Calculated properties

compound; symmetry; system; theory; remark; E_form [eV per atom]; measured
orthorhombic Fe3Co2Pd; Cmmm; -; DFT (PBEsol); doubtful: it includes the strain energy of another functional's geometry; 0.08; -
monoclinic ordered Ta0.5Nb0.5As0.5P0.5; Cm; -; DFT (PBE); -; -0.80; -
TaVMoO8; P1; P1 order with 100% unlike pairs; r2SCAN meta-GGA; -; -2.49; -
BiSbSe3; -; 2D form; MS2; doubtful: it includes the strain energy of another functional's geometry; -0.28; -
orthorhombic ordered Au2Ge0.5Si0.5Sb2; Amm2; -; DFT (PBE); doubtful: it includes the strain energy of another functional's geometry; 0.15; -
zinc-blende InP; F-43m; -; PBE+D3; -; -0.25; formation enthalpy = -88.7 kJ/mol (298 K)
GaLuO3; R-3; -; SevenNet-0 (machine-learned potential); -; -2.73; -
orthorhombic Sn2CTe6; C222; -; DFT (PBE); -; 0.43; -
orthorhombic YMgGe; Cmcm; -; vdW-DF-cx; doubtful: it includes the strain energy of another functional's geometry; -0.62; -
trigonal ordered CdSe0.5Te0.5; P3m1; -; BLYP; -; -0.61; -
Cd5Zn3S7Se; R3m; -; LAK; doubtful: it includes the strain energy of another functional's geometry; -0.96; -
cubic BaTiO3; -; -; DFT-LDA; -; -3.48; BaTiO3 (P4mm): formation enthalpy = -3.441 eV/atom (298 K, Barin's thermochemical tables)